DFT results

compound & space group & expt. & theory & remark & result \\
\hline
Co$_2$Pd$_6$Cu & P$\bar{6}$m2 & - & r²SCAN+SOC & - & magnetocrystalline anisotropy K 1.94 MJ/m³; magnetocrystalline energy 0.77 meV per magnetic atom \\
Ho$_2$Te$_4$O$_{11}$ & C2/c & - & hybrid DFT (HSE06) & 4f levels left out & computed band gap E$_g$ 4.63 eV \\
MgAl2TeSe3 & P1 & - & r²SCAN+rVV10 & - & single-crystal elastic constant C24 -4.8 GPa; single-crystal elastic constant C25 -1.5 GPa; single-crystal elastic constant C26 0.4 GPa; single-crystal elastic constant C34 -3.1 GPa; single-crystal elastic constant C35 -3.7 GPa; single-crystal elastic constant C36 0.2 GPa \\
Nb$_4$SiSb$_2$ & I4/mcm & - & DFT (r2SCAN) & - & interband ε$_2$ at 0.5 eV 37; interband ε$_2$ at 0.75 eV 30; interband ε$_2$ at 1 eV 25; interband ε$_2$ at 1.25 eV 23; interband ε$_2$ at 1.5 eV 27; interband ε$_2$ at 2 eV 23 \\
Ba$_2$Sn$_8$Sb & P$\bar{1}$ & - & DFT (r2SCAN) & - & Fermi-level density of states g(E$_F$) in the presence of SOC 0.42 per eV per atom \\
ZrCr$_3$ & R$\bar{3}$m & - & DFT (r2SCAN) & - & bulk elastic modulus 84 GPa \\
Y8NiSe3S4 & R-3m & - & DFT (r2SCAN) & - & interband ε$_2$ at 3 eV 4.2; interband ε$_2$ at 5 eV 5.8 \\
ScMgNiZn & F$\bar{4}$3m & - & DFT (r2SCAN) & - & volume 16.0 Å^3/atom \\
ZrCu$_2$Al$_5$ & I4/mmm & - & DFT (r2SCAN) & - & average atomic basin volume of zirconium from Bader analysis 16.6 Å3; average atomic basin volume of copper from Bader analysis 19.0 Å3; average atomic basin volume of aluminum from Bader analysis 13.1 Å3 \\
Ta$_8$W$_2$Mo & C2/m & - & DFT (r2SCAN) & - & density of states at the Fermi energy 0.83 per eV per atom \\
Hf$_4$ZnGa$_{10}$Al & P4mm & - & DFT (r2SCAN) & - & Fermi-level density of states g(E$_F$) in the presence of SOC 0.22 per eV per atom \\
Sr$_3$AuZn$_3$ & C2/m & - & DFT (r2SCAN) & - & n(Au 5d) per atom summed over filled states 9.8; gold 5d band centre (filled states only, Fermi level at zero) -4.78 eV; n(Zn 3d) per atom summed over filled states 10; zinc 3d band centre (filled states only, Fermi level at zero) -7.41 eV \\
LaCo2Ga9 & P6/mmm & - & DFT (r2SCAN) & - & density of states at the Fermi energy 0.29 per eV per atom \\
yttrium manganese silicide YMn₆Si₆ & P6/mmm & - & DFT (r2SCAN) & - & Drude plasma frequency 2.05 eV; square root of the mean-square Fermi velocity 3.25 ×10⁵ m/s; ρλ 39.3 ×10⁻¹⁶ Ω m²; min. plasma freq. 1.24 eV; largest principal plasma frequency 2.35 eV; ρλ along the most favorable axis 30.2 ×10⁻¹⁶ Ω m² \\
Rb$_5$PdO$_2$I & P4/mmm & - & r²SCAN+rVV10 & - & electron effective mass in the ab plane 1.2 m0; electron effective mass along the c axis 1.3 m0 \\
paraelectric PbBi$_2$Nb$_2$O$_9$ & - & PbBi2Nb2O9 (Cmc21): optical gap 2.88 eV (at an unstated temperature, by diffuse reflectance, on a powder) & hybrid DFT (HSE06) & - & computed minimum direct band gap 3.51 eV; computed band gap including spin-orbit coupling 2.36 eV; computed lowest direct bandgap including spin-orbit interaction 3.54 eV \\